First-principles data

hexagonal cesium cadmium phosphide (CsCdP) in #187 / HSE06 / theoretical energy band gap 0.95 eV
tetragonal intermetallic Mg3Sc4Hf in #123 / r²SCAN+rVV10+SOC / cell volume per atom 23.2 Å³/atom
triclinic Ge2SSe3 in #2 / rVV10 / density of states within about 0.4 eV of the Fermi energy 0.511 states/eV per atom
YGa4BN6 in P3m1 / GW (G0W0 from PBE) / theoretical energy band gap 2.49 eV
tetradymite-type Sb2SeTe2, strained +2.25% in shear between [1-100] and [0001] / r²SCAN+D3(BJ) (remark: without LO-TO splitting) / highest optical phonon frequency at Γ 185 1/cm [experiment: unstrained Sb2SeTe2 (rhombohedral tetradymite-type, R-3m): highest zone-centre phonon 168 cm⁻¹ (300 K, polarised micro-Raman)]
Ag2CdGeTe4 in I-42m / PET-OMAD-S (machine-learned potential) / elastic constant C44 21.11 GPa / highest Γ-point phonon frequency of the simulation cell 215.3 1/cm / Hill-averaged Poisson ratio 0.346 / longitudinal wave speed c_L in a polycrystal 3.293 km/s / aggregate shear-wave velocity V_S 1.598 km/s / elastic Debye temperature θ_D 169.4 K
wurtzite AlN in P63mc, +4.5% shear strain between [1-100] and [11-20] / HSE06+BSE / refractive index n at 589 nm with electron-hole interaction 2.213 [experiment: unstrained AlN (wurtzite, P63mc): refractive index 2.15 (300 K, infrared)]
orthorhombic tantalum niobium nitride (Ta5NbN10) in #38 / PBEsol / longitudinal wave speed c_L in a polycrystal 6.438 km/s / aggregate shear-wave velocity V_S 3.279 km/s / elastic Debye temperature θ_D 469.3 K
orthorhombic BaScAgS2Te in #63 / r2SCAN / volumetric mass density 4.967 g/cm³ / average nearest-neighbour interatomic distance 2.688 Å / cell length a 4.070 Å / lattice parameter b 14.70 Å / lattice parameter c 10.77 Å / average bond length from Te to its 4 closest atoms 2.889 Å
Al2PAs in R3m / PET-MAD-S 1.6+D3(BJ) (machine-learned potential) / elastic constant C44 38.37 GPa / Hill-averaged Poisson ratio 0.257 / Vickers hardness predicted by an empirical model 6.606 GPa / longitudinal wave speed c_L in a polycrystal 6.566 km/s / aggregate shear-wave velocity V_S 3.755 km/s / elastic Debye temperature θ_D 447.5 K
monoclinic LaBiInS4Cl in #8 / mBEEF (remark: doubtful: it includes the strain energy of another functional's geometry) / ΔE_f -1.23 eV per atom
trigonal GaAl2BAs4 in #156 / PBEsol / cell volume per atom 20.4 Å³/atom
tetragonal gadolinium copper manganese germanide (GdCuMnGe2) in #119, -1.2% biaxial strain parallel to (100) / PBEsol / minimum optical phonon frequency ω_min at the Γ point (imaginary modes negative) 104.4 1/cm
hexagonal intermetallic Au3Cu2In in #187 / PET-OMat-S (machine-learned potential) / G_H 18.27 GPa / Young's modulus (Voigt–Reuss–Hill average) 51.81 GPa / elastic constant C11 111.3 GPa / elastic constant C12 93.50 GPa / elastic constant C13 101.9 GPa / elastic constant C33 155.1 GPa
orthorhombic Ag2GeTe2O in #36 / r²SCAN+rVV10 / cell volume per atom 25.4 Å³/atom
tetragonal intermetallic ScTiZr6Cu4 in #107, -1.2% biaxial strain parallel to (001) / SevenNet-l3i5 (machine-learned potential) / minimum optical phonon frequency ω_min at the Γ point (imaginary modes negative) 58.86 1/cm
monoclinic SbPTeSe2 in #8 / HSE06+D3(BJ) / theoretical minimum direct band gap 0.412 eV
orthorhombic C3Ge2Si in #44 / PET-MAD-S 1.6 (machine-learned potential) / minimum optical phonon frequency ω_min at the Γ point (imaginary modes negative) 185.6 1/cm / κ_l,avg (300 K) 122.3 W/m-K / lattice thermal conductivity (κ_xx + κ_yy + κ_zz)/3 at 300 K with one isotope per element 156.3 W/m-K
Sr2Ru4Ge2AsP in Amm2 / PBEsol / longitudinal wave speed c_L in a polycrystal 4.897 km/s / aggregate shear-wave velocity V_S 2.919 km/s / elastic Debye temperature θ_D 365.5 K
tetragonal intermetallic RuPt in #129 / PBEsol / elastic constant C13 219.5 GPa / elastic constant C33 474.7 GPa / elastic constant C44 145.6 GPa / Hill-averaged Poisson ratio 0.288 / longitudinal wave speed c_L in a polycrystal 5.464 km/s / aggregate shear-wave velocity V_S 2.980 km/s
orthorhombic potassium silver antimonide (K2AgSb) in #63 / LDA / cell volume per atom 31.2 Å³/atom [experiment: K2AgSb (C2221): volume 33.97 Å³/atom (diffraction)]
rhombohedral Pb2AsI in #160 / MACE-MPA-0 (machine-learned potential) / elastic constant C44 9.61 GPa / Hill-averaged Poisson ratio 0.335 / longitudinal wave speed c_L in a polycrystal 2.394 km/s / aggregate shear-wave velocity V_S 1.193 km/s / elastic Debye temperature θ_D 122.1 K
monoclinic La2Y2PSbBi2 in #10 / vdW-DF-cx / density of states within about 0.4 eV of the Fermi energy 0.213 states/eV per atom
rhombohedral titanium vanadium oxide (Ti3VO6) in #146 / HSE06 (remark: doubtful) / magnetization M 0.10 μB per atom
monoclinic Li2SnGeSe3S in #8, +1.6% biaxial strain parallel to (100) / r2SCAN / E(ε) − E(0) 2.722 meV per atom / average in-plane stress (tensile positive) 1.114 GPa
tetragonal strontium calcium sulfide (SrCa3S4) in #123, -1.5% uniaxial strain parallel to [110] / PET-OMat-S (machine-learned potential) / minimum optical phonon frequency ω_min at the Γ point (imaginary modes negative) 73.49 1/cm
monoclinic Al3PAsSb in #8 / PBEsol / ΔE_f -0.34 eV per atom
orthorhombic calcium magnesium oxide in #59, +2.4% biaxial strain parallel to (001) / r2SCAN / cell volume per atom 12.0 Å³/atom
monoclinic Cu2B2S3Se in #5, under biaxial strain of +2% in the (001) plane, other dimensions fixed / r2SCAN / E(ε) − E(0) 9.613 meV per atom / average in-plane stress (tensile positive) 5.004 GPa
monoclinic In2Al2N3Sb in #6, -1.5% biaxial strain parallel to (100) / PBEsol / minimum optical phonon frequency ω_min at the Γ point (imaginary modes negative) 67.02 1/cm
MnPt5 in P4/mmm / r2SCAN (remark: not the ground state; without LO-TO splitting) / highest optical phonon frequency at Γ 241 1/cm
BaCaLa2Rh in P4/mmm / r2SCAN / ρλ along the c-axis 29.88 10⁻¹⁶ Ω m²